Computed values

ZnAl<sub>2</sub>O<sub>4</sub> spinel, -2% isotropic strain within the (110) plane
functional: GGA-PBEsol
remark: without LO-TO splitting
highest-frequency Γ mode without LO–TO splitting: 777 cm-1
observed: unstrained ZnAl2O4 (Fd-3m): highest zone-centre phonon = 758 cm⁻¹ (single crystal, Raman)

SbNS (space group P21/c)
functional: rVV10
remark: without LO-TO splitting
highest-frequency Γ mode without LO–TO splitting: 2298 cm-1

CsRbK<sub>2</sub>S<sub>2</sub> (space group P4mm)
functional: r²SCAN
remark: without LO-TO splitting
highest-frequency Γ mode without LO–TO splitting: 193 cm-1

Ir2Pt (space group Immm)
functional: r²SCAN
remark: without LO-TO splitting
highest-frequency Γ mode without LO–TO splitting: 163 cm-1

Tl2Ga2S3Te (space group P3m1), at 1 GPa
functional: MACE-MPA-0+D3(BJ) (machine-learned potential)
remark: without LO-TO splitting
highest-frequency Γ mode without LO–TO splitting: 278 cm-1

ZrSnO4 (space group P21/c)
functional: GGA-PBEsol
remark: without LO-TO splitting
highest-frequency Γ mode without LO–TO splitting: 745 cm-1

BaAg<sub>2</sub>HfSe<sub>3</sub>S (space group P1)
functional: GGA-PBEsol
remark: without LO-TO splitting
highest-frequency Γ mode without LO–TO splitting: 353 cm-1

TiAl3-type Pd<sub>3</sub>In
functional: PET-OMat-S (machine-learned potential)
remark: without LO-TO splitting
highest-frequency Γ mode without LO–TO splitting: 190 cm-1

RbPdO<sub>6</sub>Br (space group P312)
functional: SevenNet-0+D3(BJ) (machine-learned potential)
remark: without LO-TO splitting
highest-frequency Γ mode without LO–TO splitting: 618 cm-1

CaRuPtSi<sub>2</sub> (space group I-4m2)
functional: r²SCAN
remark: without LO-TO splitting
highest-frequency Γ mode without LO–TO splitting: 430 cm-1

BaSrCuO<sub>2</sub>Se (space group I4/mmm), +1% isotropic strain within the (001) plane
functional: r²SCAN
remark: without LO-TO splitting
highest-frequency Γ mode without LO–TO splitting: 444 cm-1

half-Heusler ZrPdGe (space group F-43m)
functional: GGA-PBEsol
remark: without LO-TO splitting
highest-frequency Γ mode without LO–TO splitting: 219 cm-1

Ti<sub>4</sub>AuAsN<sub>2</sub> (space group P-6m2)
functional: MACE-MPA-0 (machine-learned potential)
remark: without LO-TO splitting
highest-frequency Γ mode without LO–TO splitting: 500 cm-1

TiSnPtS<sub>6</sub> (space group P3m1)
functional: r2SCAN+D3(BJ)
remark: without LO-TO splitting
highest-frequency Γ mode without LO–TO splitting: 381 cm-1

CoPtSi<sub>2</sub> (space group Pmc2<sub>1</sub>)
functional: GGA-PBEsol
remark: without LO-TO splitting
highest-frequency Γ mode without LO–TO splitting: 432 cm-1

Ba3La4O9 (space group R32)
functional: r2SCAN+D3(BJ)
remark: without LO-TO splitting
highest-frequency Γ mode without LO–TO splitting: 600 cm-1

Cs<sub>2</sub>AgAuTe<sub>2</sub> (space group P-6m2), +1% strain along the [0001] axis, no transverse cell relaxation
functional: PET-OMat-S+D3(BJ) (machine-learned potential)
remark: without LO-TO splitting
highest-frequency Γ mode without LO–TO splitting: 141 cm-1

YClBr<sub>2</sub> (space group C2/m), +0.75% isotropic strain within the (001) plane
functional: LDA
remark: without LO-TO splitting
highest-frequency Γ mode without LO–TO splitting: 265 cm-1

CsSrAlI<sub>6</sub> (space group P312)
functional: r²SCAN
remark: without LO-TO splitting
highest-frequency Γ mode without LO–TO splitting: 236 cm-1

K<sub>2</sub>HfF<sub>4</sub>BrCl (space group Cm), under 3 GPa
functional: GGA-PBEsol
remark: without LO-TO splitting
highest-frequency Γ mode without LO–TO splitting: 579 cm-1

PbSnSSe (space group Pmm2)
functional: r²SCAN
remark: without LO-TO splitting
highest-frequency Γ mode without LO–TO splitting: 177 cm-1

HfMnGa (space group I4mm)
functional: r²SCAN
remark: without LO-TO splitting
highest-frequency Γ mode without LO–TO splitting: 239 cm-1

Sc<sub>3</sub>Pt<sub>2</sub> (space group P-3m1)
functional: HSE
remark: without LO-TO splitting
highest-frequency Γ mode without LO–TO splitting: 256 cm-1

CoMo3 (space group Immm), -0.5% uniaxial strain along [001]
functional: EAM (force field)
remark: without LO-TO splitting
highest-frequency Γ mode without LO–TO splitting: 271 cm-1

Rb2NaBeF6 (space group Fm-3m)
functional: GGA-PBEsol
remark: without LO-TO splitting
highest-frequency Γ mode without LO–TO splitting: 429 cm-1

InGaSTe (space group P-3m1), -0.5% isotropic strain within the (0001) plane
functional: PET-MAD-S 1.6+D3(BJ) (machine-learned potential)
remark: without LO-TO splitting
highest-frequency Γ mode without LO–TO splitting: 294 cm-1

Ba4Te3S (space group Pm-3m)
functional: r²SCAN
remark: without LO-TO splitting
highest-frequency Γ mode without LO–TO splitting: 116 cm-1

In2Al2PAs3 (space group R3m), +3.38% shear strain between [1-100] and [11-20]
functional: r²SCAN
remark: without LO-TO splitting
highest-frequency Γ mode without LO–TO splitting: 374 cm-1

C15 TaV2 (space group Fd-3m), +1.6% biaxial strain in the (111) plane, other dimensions held
functional: PET-MAD-S 1.6 (machine-learned potential)
remark: without LO-TO splitting
highest-frequency Γ mode without LO–TO splitting: 295 cm-1

Al<sub>2</sub>Se<sub>2</sub>ClBr (space group Cm)
functional: PBEsol+D3(BJ)-ATM
remark: without LO-TO splitting
highest-frequency Γ mode without LO–TO splitting: 529 cm-1

ScAlN<sub>2</sub> (space group R3m), +3% isotropic strain within the (0001) plane
functional: PET-OMAD-S (machine-learned potential)
remark: without LO-TO splitting
highest-frequency Γ mode without LO–TO splitting: 666 cm-1

NbTi<sub>3</sub>C<sub>2</sub> (space group Pm)
functional: GGA-PBEsol
remark: without LO-TO splitting
highest-frequency Γ mode without LO–TO splitting: 678 cm-1